Q: What does r²SCAN give for the (101) surface of CuBe2GaS4 (I-42m) (ending in half a plane of Cu over S, from the bulk band edges)?
A: The electron affinity is 3.1 eV.

Q: What does r²SCAN give for the (001) surface of Cu2ZrF8 (I222) (ending in Cu over 2 F)?
A: The azimuthally averaged tensile surface stress is 0.0 N/m.

Q: What does r²SCAN give for a neutral Se vacancy (V(Se)) in famatinite-type Cu3SbSe4 (μ_Se at the Se-rich limit)?
A: The formation energy E_f is 1.1 eV.

Q: What does r2SCAN with HSE06 band edges give for N-site O (O(N)) in WMg3N4 (Pmn2_1) (2a site, fractional coordinates 0, 0.14, 0.6, growth limit where the defect forms most readily)?
A: The defect formation energy of the +1 charge state for E_F at the valence band edge is -1.24 eV, the defect formation energy of the 0 charge state for E_F at the valence band edge is 2.53 eV, the defect formation energy of the -1 charge state for E_F at the valence band edge is 6.38 eV and the defect formation energy of the -2 charge state for E_F at the valence band edge is 11.36 eV.

Task: estimate the r2SCAN with HSE06 band edges result for an Al vacancy (V(Al)) in Al3Sr3Ge2SbO14 (P321).
Answer: no. of unpaired electrons for defect charge +3 0.00, no. of unpaired electrons for defect charge +2 1, no. of unpaired electrons for defect charge +1 0.00, no. of unpaired electrons for defect charge -2 1 and no. of unpaired electrons for defect charge -3 0.00

Q: What does HSE06 give for Ti migration by the interstitial mechanism in BAs (zinc-blende, charge +1, unpaired electrons: 3) (remark: If the spin changes on the way, to 1 unpaired electrons, the barrier in r2SCAN could be as low as 2.75 eV; If the spin changes on the way, to 1 unpaired electrons, the barrier in HSE06 could be as low as 2.76 eV; this method missed its lab check)?
A: The migration energy for three-dimensional diffusion is 3.40 eV.

Task: estimate the r2SCAN with HSE06 band edges result for H in an interstitial position (H(i)) in Cu4KAsS4 (P2_1).
Answer: luminescence band width at 300 K for capture of a hole by the defect with charge 0 0.34 eV

Q: What does r²SCAN give for Ge3Si(001) surface (P-4m2) (top layer Ge, then Si, from the bulk band edges)?
A: The IP is 4.8 eV.

Task: estimate the r²SCAN result for a disordered solid solution of W1−xVx (x = 0.5) (Im-3m).
Answer: volume per atom 15 A^3/atom

Task: estimate the HSE06 result for Si on Ge's site next to Si on Ge's site in α-quartz GeO2 (P3121).
Answer: E_b (Fermi level at the host's own trapped hole's level, > 0 is attractive) 0.00 eV, E_b (E_F at midgap, > 0 is attractive) 0.00 eV, E_b (E_F at the CBM, > 0 is attractive) 0.00 eV and E_b (neutral pair from neutral constituents, > 0 is attractive) 0.00 eV

Q: What does r²SCAN give for Zr2CoS4(100) surface (Cm) (top layer 4 S, then 4 Zr, 4 S and Co, from the bulk band edges)?
A: The IP is 5.7 eV.

Q: What does r²SCAN give for the (0001) surface of Y3Mg3RhCuZn (P-6) (ending in Mg3RhZn over Y3Cu and, on the other side, ending in Y3Cu over Mg3RhZn)?
A: The mean surface excess energy per unit area is 1.18 J/m2 and the average isotropic surface stress (positive = tensile) is 1.1 N/m.

Q: What does r2SCAN with HSE06 band edges give for K-site Ba (Ba(K)) in perovskite potassium trifluoromagnesate (Pm-3m) (growth conditions most conducive to defect formation) (remark: further charges may be stable)?
A: The defect formation energy of the +1 charge state for E_F at the valence band edge is -7.00 eV.

Q: What does r²SCAN give for a neutral Fe vacancy (V(Fe)) in Fe5SiB2 (I4/mcm) (Fe-rich growth conditions, 16l position at fractional coordinates 0.17, 0.67, 0.14)?
A: The formation energy E_f is 1.7 eV.

Q: What does r2SCAN+rVV10 give for 2H-niobium(IV) selenide(0001) surface (top layer Se, then Nb)?
A: The workfunction is 5.6 eV.
In experiments on NbSe2 (P63/mmc), the work function is 5.9 eV.

Q: What does r2SCAN with HSE06 band edges give for an In vacancy (V(In)) in CuPt-ordered GaInP2 (R3m)?
A: The ε(3-/2-) − E_v is 1.14 eV and the E_c − ε(3-/2-) is 0.35 eV.

Q: What does HSE06 give for Mg-site Al (Al(Mg)) in Zn3Mg2SeS4 (I-4m2)?
A: The ε(0/+) − E_v is 3.48 eV and the E_c − ε(0/+) is 0.05 eV.

Task: estimate the r²SCAN result for As on Ge's site next to In on Ge's site in diamond-cubic Ge (Fd-3m).
Answer: E_b ((As(Ge)-In(Ge))× formed from As(Ge)• + In(Ge)′, > 0 is attractive) 0.61 eV

Task: estimate the r2SCAN+rVV10 with HSE06 band edges result for a N vacancy (V(N)) in Zn(NH3)CO3 (Pna2_1).
Answer: luminescence band width at 300 K for capture of a hole by the defect with charge 0 1.16 eV

Task: estimate the r2SCAN with HSE06 band edges result for Mg-site Li (Li(Mg)) in InMg2SbN4 (Pmn2_1) (remark: further charges may be stable).
Answer: ε(-/0) − E_v 0.87 eV and E_c − ε(-/0) 1.37 eV

Task: estimate the r2SCAN with HSE06 band edges result for interstitial H in Y3IrO6 (R-3).
Answer: ε(-/+) − E_v 1.70 eV and E_c − ε(-/+) 2.15 eV

Task: estimate the r2SCAN+rVV10 with HSE06 band edges result for Se-site F (F(Se)) in wurtzite magnesium selenide (P6_3mc).
Answer: no. of unpaired electrons for defect charge +1 0.00, no. of unpaired electrons for defect charge 0 1 and no. of unpaired electrons for defect charge -1 0.00

Task: estimate the r²SCAN result for LiCa2C3H(110) surface (P4/mbm) (top layer Li2H2, then Ca, from the bulk band edges).
Answer: IP 2.2 eV

Q: What does r2SCAN+rVV10 with HSE06 band edges give for Cu2CdGeTe2Se2 (Fmm2)?
A: The p-type pinning level above the valence band edge is -0.15 eV and the depth of the n-type pinning level below E_C is 0.20 eV.

Q: What does r2SCAN with HSE06 band edges give for Si-site B (B(Si)) in silicon(IV) oxide (SiO2) (C222_1) (growth conditions most conducive to defect formation) (remark: further charges may be stable)?
A: The defect formation energy of the 0 charge state for E_F at the valence band edge is 1.55 eV and the defect formation energy of the -1 charge state for E_F at the valence band edge is 4.66 eV.

Task: estimate the HSE06 result for interstitial Hf (Hf(i)) in zircon-type hafnium(IV) silicate.
Answer: ε(3+/4+) − E_v 3.22 eV, E_c − ε(3+/4+) 4.01 eV, ε(2+/3+) − E_v 4.30 eV, E_c − ε(2+/3+) 2.94 eV, ε(+/2+) − E_v 5.22 eV and E_c − ε(+/2+) 2.02 eV

Q: What does r2SCAN+U give for Ca3Cr3P4O16(100) surface (P-1) (top layer Ca, then O)?
A: The filled surface-state level above E_v is 0.23 eV, the E_CBM − E_SS (lowest unoccupied surface state) is 0.19 eV and the azimuthally averaged tensile surface stress is 0.1 N/m.

Q: What does r²SCAN give for Ru3Zr3Ge2Si(10-10) surface (P-62m) (top layer Zr, then Ge)?
A: The azimuthally averaged tensile surface stress is 4.1 N/m.

Task: estimate the r2SCAN with HSE06 band edges result for Al on Si's site in Sr2ZnSi2O7 (P-421m) (remark: further charges may be stable).
Answer: ε(-/0) − E_v 1.59 eV and E_c − ε(-/0) 4.22 eV

Task: estimate the r2SCAN+rVV10 with HSE06 band edges result for a Se vacancy (V(Se)) in HgAg2GeTeSe3 (Cm) (2a site, fractional coordinates 0.83, 0, 0.7, growth limit where the defect forms most readily) (remark: further charges may be stable).
Answer: formation energy for E_F in the middle of the band gap 0.80 eV

Task: estimate the HSE06 result for Te-site Cr (Cr(Te)) in BaGeTeO6 (P312).
Answer: ε(0/2+) − E_v 0.97 eV, E_c − ε(0/2+) 4.05 eV, ε(-/0) − E_v 1.84 eV, E_c − ε(-/0) 3.19 eV, ε(2-/-) − E_v 3.31 eV and E_c − ε(2-/-) 1.71 eV

Task: estimate the r2SCAN+U result for the (010) surface of BaCoF4 (Cc) (ending in F over F and Ba).
Answer: mean surface excess energy per unit area 0.35 J/m2, E_CBM − E_SS (lowest unoccupied surface state) 0.13 eV and average isotropic surface stress (positive = tensile) 0.4 N/m